First-principles data

When chalcopyrite CuGaSe$_{2}$ in I$\bar{4}$2d is calculated with MACE-MPA-0 (machine-learned potential), the volume is 22.7 Å^3/atom. In experiments on CuGaSe2 (I-42d), the volume is 21.76 Å³/atom (293 K, diffraction).
We ran PET-OMat-S (machine-learned potential) on LiScS$_{2}$ in R$\bar{3}$m and found that its volume is 18.0 Å^3/atom.
When Hf$_{2}$Zr$_{5}$N$_{7}$ in R$\bar{3}$m is calculated with DFT-PBE, the volume is 12.0 Å^3/atom.
When Tl$_{3}$IrF$_{6}$ in Fm$\bar{3}$m is calculated with SevenNet-l3i5 (machine-learned potential), the volume is 20.2 Å^3/atom.
When TaW$_{2}$MoS$_{8}$ in Pmm2 (uniaxially strained by -2% along [100]) is calculated with r2SCAN+rVV10, the volume is 18.2 Å^3/atom.
When InB3N3P in Pmm2 is calculated with MACE-MPA-0+D3(BJ) (machine-learned potential), the volume is 12.5 Å^3/atom.
When LiAgO in R3m is calculated with SevenNet-0 (machine-learned potential), the volume is 12.5 Å^3/atom.
When TaNb$_{3}$Se$_{8}$ in P2/m (+0.5% (100) biaxial strain) is calculated with DFT-r2SCAN, the volume is 22.6 Å^3/atom.
When BaSrZr$_{2}$O$_{6}$ in R3m (+0.75% (0001) biaxial strain) is calculated with rigid-ion Morse (force field) (remark: doubtful), the volume is 14.7 Å^3/atom.
When SnSiO$_{4}$ in P2 is calculated with SevenNet-0 (machine-learned potential), the volume is 16.0 Å^3/atom.
We ran PET-MAD-S 1.6 (machine-learned potential) on AlSb in Cmcm and found that its volume is 24.5 Å^3/atom. In experiments on AlSb (F-43m), the volume is 28.86 Å³/atom (diffraction).
We ran DFT-PBE on Fe5Ni in Cmmm (-0.75% biaxial strain in the (001) plane) and found that its volume is 11.7 Å^3/atom.
We ran rigid-ion Morse (force field) on CoAl$_{2}$O$_{4}$ spinel (+2.4% (001) biaxial strain) and found that its volume is 9.5 Å^3/atom.
We ran PET-OMat-S (machine-learned potential) on B2 MgAg in Pm$\bar{3}$m (pressurized to 8 GPa) and found that its volume is 16.7 Å^3/atom. Measurements on MgAg (Pm-3m) at ambient pressure find a volume of 18.16 Å³/atom (diffraction).
We ran DFT (LDA) on Bi in Im-3m and found that its volume is 29.9 Å^3/atom. Experiment gives Bi (R-3m) a volume of 35.39 Å³/atom (diffraction).
We ran MEAM (force field) on Fe$_{4}$Co in Fmmm (uniaxially strained by +2% along [010]) and found that its volume is 11.7 Å^3/atom.
When Sr$_{2}$ScTaO$_{6}$ in P4/mmm is calculated with PET-OMat-S+D3(BJ) (machine-learned potential), the volume is 13.4 Å^3/atom.
We ran GFN1-xTB (tight binding) on W$_{3}$ZrS$_{4}$Se$_{4}$ in P3m1 and found that its volume is 18.9 Å^3/atom.
We ran vdW-DF-cx on Sc$_{2}$F$_{3}$Br$_{3}$ in R3 and found that its volume is 22.1 Å^3/atom.
We ran TPSS on Ca$_{2}$ZrPbO$_{6}$ in P4/mmm and found that its volume is 14.6 Å^3/atom.
When Hg3S2Te in C2 (P1 order with 27% unlike pairs) is calculated with MACE-MPA-0+D3(BJ) (machine-learned potential), the volume is 26.2 Å^3/atom.
We ran DFT-r2SCAN on MgSnN$_{2}$ in P3m1 and found that its volume is 14.0 Å^3/atom.
When HfZr2TiO8 in P-42m (-0.75% uniaxial strain along [001]) is calculated with DFT-PBEsol, the volume is 10.6 Å^3/atom.
We ran DFT-PBEsol on CsCl-type TiZn and found that its volume is 14.9 Å^3/atom.